DFT results

Calculations on Ba2IrZnN in P4/mmm (-2% uniaxial strain along [110]) with HISS yield a V/N of 25.2 Å3/atom.
Calculations on Sc2Ba2O5 in No. 123 with TM yield a V/N of 15.7 Å3/atom.
With PBEsol, we obtain for ScInO3 in No. 161 a formation enthalpy of -2.59 eV per atom.
With r2SCAN, we obtain for Sc4Au3In in R-3m (-1% biaxial strain in the (10-10) plane) a lattice parameter a of 4.865 Å, a unit cell dimension c of 23.52 Å, a calculated density of 9.247 g/cm3, an average nearest-neighbor distance of 2.870 Å, a shortest Sc–X distance (X in the first shell) of 2.801 Å and a d_max from Sc to its first coordination shell of 3.629 Å.
With PET-OMat-S (machine-learned potential), we obtain for WZn2MgN4 in No. 121 (remark: without LO-TO splitting) a highest-frequency Γ mode without LO–TO splitting of 865 cm⁻¹.
With r2SCAN, we obtain for FeB-type titanium monosilicide (-0.5% (001) biaxial strain) a lattice parameter a of 6.474 Å, a unit cell dimension b of 3.615 Å, a unit cell dimension c of 5.000 Å, a calculated density of 4.311 g/cm3, an average nearest-neighbor distance of 2.473 Å and a shortest Ti–X distance (X in the first shell) of 2.562 Å. Measurements on TiSi (Pnma) find a = 6.55, b = 3.64, c = 4.99 Å (published cell of synthetic TiSi, on the paper's own axes). Measurements on unstrained TiSi (orthorhombic, Pnma) find a density of 4.34 g/cm³ (printed as specific gravity).
With PBE0, we obtain for wurtzite ZnSe in P63mc (+1% uniaxial strain along [11-20], other dimensions held) a calculated lowest direct bandgap of 3.042 eV. When unstrained ZnSe (wurtzite, P63mc) is measured, the band gap is 2.8 eV.
Calculations on Zn3CdSb8 in P1 with PBEsol+D3(BJ) (remark: doubtful: it includes the strain energy of another functional's geometry) yield an alloy formation enthalpy from the Pna21 parent compounds ZnSb2 and CdSb2 of 4.704 meV/atom.
Calculations on HfZrTiTeSe5 in P1 with BEEF-vdW yield a DOS near EF (about ±0.2 eV) of 0.146 states/eV per atom.
Calculations on Zr2Si3C4Ge in No. 160 (pressure: 6 GPa) with HISS yield a DOS near EF (about ±0.2 eV) of 0.199 states/eV per atom.
Calculations on CoMo3 in No. 65 with r2SCAN yield a V/N of 14.2 Å3/atom.
With r2SCAN, we obtain for Zr4Si2CN in No. 164 (-0.75% (0001) biaxial strain) a calculated electronic band gap of 0.00 eV.
With r²SCAN+rVV10, we obtain for In2Ni4Ti4SbP in No. 82 a V/N of 16.1 Å3/atom.
With PBEsol, we obtain for body-centered tetragonal indium (-1.5% (100) biaxial strain) a calculated electronic band gap of 0.00 eV. In the lab, unstrained In (I4/mmm) shows a band gap of 0 eV (a metal, no gap).
Calculations on chalcopyrite-type zinc germanium phosphide (under biaxial strain of +1% in the (110) plane, other dimensions fixed) with r2SCAN yield a strain energy per atom of 2.560 meV/atom and a mean in-plane stress (negative in compression) of 2.014 GPa.
Calculations on AlIr2NbSr in No. 119 with PET-MAD-S 1.6 (machine-learned potential) yield a lowest optical phonon frequency at Γ (imaginary shown as negative) of 122.4 cm⁻¹.